{"compound": "SnSi4C5", "space_group": "P3m1", "system": "B substituting for C (site 1 of 5), 5% B", "method": "PBE+D3", "remark": "doubtful", "net spin moment of the cell [μB]": 0.000, "largest spin moment on one atom [μB]": 0.000}
{"compound": "scheelite lanthanum niobate", "system": "(0 0 1) surface, 8.8 Å film", "method": "rev-vdW-DF2", "calculated smallest direct gap [eV]": 3.912, "experimental value": "LaNbO4 (C2/c): optical gap = 4.35 eV (from a fit that allows for excitons, at an unstated temperature, by diffuse reflectance, on a powder)"}
{"compound": "6H-zinc sulphide", "space_group": "P6_3mc", "method": "DFT (PBEsol)", "volume [Å³/atom]": 19.2, "experimental value": "ZnS (10-layer polytype, P63mc): volume = 19.76 Å³/atom (diffraction)"}
{"compound": "palladium ditelluride", "space_group": "Pa-3", "system": "Br replacing Te, 12.5% Br", "method": "DFT (r2SCAN)", "calculated gap between filled and empty levels [eV]": 0.000}
{"compound": "SnGeSeTe", "space_group": "R3m", "system": "(11-20) surface, 4.2 Å film", "method": "DFT (PBEsol)", "mean distance to the nearest neighbour [Å]": 2.660, "distance between the film's outermost nuclei [Å]": 2.125, "shortest distance between two atoms [Å]": 2.553}
{"compound": "Rh-Au-Pb compound RhAuPb4", "space_group": "I422", "system": "(1 0 0) surface, 7.0 Å film", "method": "PET-OMat-S (machine-learned potential)", "surface energy [J/m2]": 0.33}
{"compound": "Ga3P2As", "space_group": "P3m1", "system": "(11-20) surface, 7.8 Å film", "method": "HSE06@PBE", "electron affinity [eV]": 3.86}
{"compound": "zirconium titanate", "space_group": "C2/m", "system": "(0 0 1) surface, 12.9 Å film", "method": "AM05", "electron affinity [eV]": 4.95}
{"compound": "SnSi2Ge3", "space_group": "P3m1", "system": "(11-20) surface, 6.1 Å film, hydrogen-capped", "method": "DFT (PBEsol)", "ionization energy [eV]": 4.67}
{"compound": "BaSrTa2O6 (barium strontium tantalum oxide)", "space_group": "P4/mmm", "system": "N replacing O (site 1 of 3), 1 in 24", "method": "SevenNet-0 (machine-learned potential)", "substitution energy [eV]": 1.86}
{"compound": "CaHfNP", "space_group": "R3m", "system": "(11-20) surface, 3.5 Å film", "method": "DFT (LDA)", "remark": "doubtful: it includes the strain energy of another functional's geometry", "surface energy [J/m2]": 1.08}
{"compound": "Ta-W compound TaW", "space_group": "Cmmm", "system": "(0 1 0) surface, 11.5 Å film", "method": "DFT (LDA)", "density of states within about 0.2 eV of the Fermi level [states/eV per atom]": 0.824}